Computed values

MS-B86bl run on Mn3CuAl4 (Pmmm), -1.2% biaxial strain in the (001) plane finished: density of states within about 0.2 eV of the Fermi level = 0.609 states/eV per atom, spin polarisation near the Fermi level = -38.20 %, largest spin moment on one atom = 2.198 μB
SevenNet-0 (machine-learned potential) run on BeCu2ZrS4 (I-42m) finished: formation energy = -0.81 eV/atom
MACE-MPA-0 (machine-learned potential) run on Ni5Sn2 (P4/mmm) finished: bulk modulus = 137 GPa
r²SCAN+D3(BJ) run on HP1-SiS2 (P21/c), -1.2% uniaxial strain along [001] finished: volume = 22.6 Å³/atom [measured: unstrained SiS2 (I-42d): volume 21.34 Å³/atom (diffraction)]
r²SCAN+rVV10 run on CH3N3O2S (P-1), +1% uniaxial strain along [001] finished: hole mass (harmonic mean over directions) = 4.809 m_e, energy relative to the unstrained cell = 0.033 meV/atom, uniaxial stress, positive in tension = 0.072 GPa
DFT-r2SCAN run on DyNiSb (P42/mmc) finished: density of states within about 0.4 eV of the Fermi level = 0.975 states/eV per atom, spin polarisation near the Fermi level = -47.07 %, largest spin moment on one atom = 4.759 μB
DFT-r2SCAN run on Sc3Sb2Te (P63/mmc), +1% uniaxial strain along [1-100] finished: lattice constant a = 4.203 Å, lattice constant c = 20.32 Å, density = 5.440 g/cm³, mean distance to the nearest neighbour = 2.917 Å, shortest distance from Te to its first shell of neighbours = 3.030 Å, longest distance from Te to its first shell of neighbours = 3.042 Å
DFT-HSE06 run on CaC4O4 (I41/amd) finished: volume = 13.7 Å³/atom
DFT-PBEsol run on CsCdInCl6 (P312) finished: electron effective mass = 0.64 m_e
DFT-PBEsol run on Nb3Cr5 (Cmmm), on the lattice of V3Cr5 finished: mean distance to the nearest neighbour = 2.451 Å, mean distance from the Nb site to its 8 nearest neighbours = 2.480 Å
DFT-HSE06 run on CaTiPb2O6 (F-43m), on the lattice of SrTiPb2O6 finished: calculated smallest direct gap = 3.407 eV
PET-OMat-S (machine-learned potential) run on NbMnPt4Al2 (P4/mmm) (remark: not the ground state) finished: formation energy = -0.68 eV/atom
DFT-HSE06 run on AgBr3 (R-3m) finished: calculated smallest direct gap = 1.560 eV
DFT-r2SCAN run on Co3Ni2 (P4/mmm) finished: transverse speed of sound in a polycrystal = 3.170 km/s, elastic Debye temperature = 479.5 K
DFT-HSE06 run on Y2Mo2O7 (Fd-3m), +2% biaxial strain in the (001) plane, other dimensions held finished: calculated band gap = 0.00 eV
MACE-MPA-0 (machine-learned potential) run on Sn3Bi2Se3Te3 (C2/m), +2% biaxial strain in the (010) plane finished: energy relative to the unstrained cell = 6.556 meV/atom, mean in-plane stress, positive in tension = 1.571 GPa